DFT results

Hf₂Zr₃O₁₀ (I4/mmm)
functional: PBEsol
electron effective mass: 0.83 m_e

Sc₂Ge₂Se₂S₃ (P3m1)
functional: rev-vdW-DF2
lattice constant a: 3.821 Å
lattice constant c: 15.46 Å
density: 4.155 g/cm³
mean distance to the nearest neighbour: 2.644 Å

zinc-blende cadmium(II) selenide (F4̄3m)
functional: AM05
computed smallest direct gap: 0.555 eV
measured: band gap 1.7 eV (sphalerite, 300 K, direct)

HfZrTi₂O₈ (Cmm2)
functional: r2SCAN
hole mass (harmonic mean over directions): 2.350 m_e

cubic calcium titanium oxide
functional: PET-OMat-S (machine-learned potential)
volume: 11.8 Å³/atom
measured: CaTiO3 (Pnma): volume 11.18 Å³/atom (298 K, diffraction)

silicon dioxide (SiO₂) (Ima2)
functional: PBE
computed smallest direct gap: 5.907 eV
measured: SiO2 (P42/mnm): optical gap 8.75 eV (single crystal, 290 K, optical absorption threshold)

WMoN2 (Pmc21), +3% biaxial strain in the (100) plane, other dimensions held
functional: LAK
density of states within about 0.2 eV of the Fermi level: 0.345 states/eV per atom

tetragonal lanthanum oxide fluoride, uniaxial strain ε = -2.4% along [110]
functional: PBEsol
volume: 15.5 Å³/atom
measured: unstrained LaOF (P4/nmm): volume 16.32 Å³/atom (diffraction)

rhombohedral rubidium germanium triiodide (R3m)
functional: PET-OMat-S (machine-learned potential)
bulk modulus: 7 GPa

HfAlC2 (R-3m), +1% biaxial strain in the (0001) plane
functional: PBE
lattice constant a: 3.263 Å
lattice constant c: 14.93 Å
density: 8.307 g/cm³
mean distance to the nearest neighbour: 2.245 Å
shortest distance from Al to its first shell of neighbours: 2.233 Å
longest distance from Al to its first shell of neighbours: 2.233 Å

LaPrCl₆ (P6̄), (0001) biaxial strain, ε = +2.4%
functional: LDA (VWN)
largest spin moment on one atom: 2.015 μB

GeSi₂N₄ (Pm), uniaxial strain ε = -2% along [001]
functional: GFN1-xTB (tight binding)
remark: doubtful
electron effective mass: 1.30 m_e

WSi₂C₃ (P3m1)
functional: PBEsol
density of states within about 0.4 eV of the Fermi level: 0.263 states/eV per atom

VNb₅C₆ (R32), at 3 gigapascals
functional: PBE
volume: 11.2 Å³/atom

Sb2STe2, sheet
functional: r2SCAN
remark: doubtful
electron affinity: 4.87 eV

LiLuO2 (R-3m)
functional: LDA
volume: 11.0 Å³/atom

SbSeI (Pnma), -0.5% uniaxial strain along [100]
functional: PBE+D3(BJ)
longest distance from I to its first shell of neighbours: 3.154 Å
mean transverse strain: 0.130 %

cobalt monoaluminide (CoAl) (Pm3̄m), constrained to the RuAl lattice
functional: SevenNet-l3i5 (machine-learned potential)
remark: without LO-TO splitting
highest zone-center phonon: 210 cm-1

MnTiO₄ (Cmmm), (100) biaxial strain, ε = +2.4%
functional: LDA
lattice constant a: 6.222 Å
lattice constant b: 6.485 Å
lattice constant c: 2.933 Å
density: 4.681 g/cm³
mean distance to the nearest neighbour: 1.890 Å
shortest distance from O to its first shell of neighbours: 1.870 Å

Zr₂S₃Se, 2D form
functional: PBEsol
electron affinity: 5.35 eV

neodymium copper oxide (Nd₂CuO₄) (I4/mmm), uniaxial strain ε = +3% along [100]
functional: PBEsol
volume: 12.9 Å³/atom
measured: unstrained Nd2CuO4 (I4/mmm): volume 13.53 Å³/atom (diffraction)

BaSrW₂O₆ (P4/mmm)
functional: PBEsol
volume: 12.8 Å³/atom

IrNiGeSi (P2₁/m)
functional: PBEsol
density of states within about 0.2 eV of the Fermi level: 0.291 states/eV per atom

titania(B)
functional: PBE
formation energy: -3.03 eV/atom
measured: TiO2 (rutile, P42/mnm): formation enthalpy -944 kJ/mol (298.15 K)